Calculated properties

In experiments on MgF2 (P42/mnm), the volume is 10.87 Å³/atom (diffraction). r2SCAN+rVV10 predicts that MgF2 (P-3m1) has a volume per atom of 12 Å3/atom. r2SCAN+U predicts that triclinic TiCu3O4 (P-1) has a shear modulus of 40 GPa and a modulus of elasticity in tension of 109 GPa.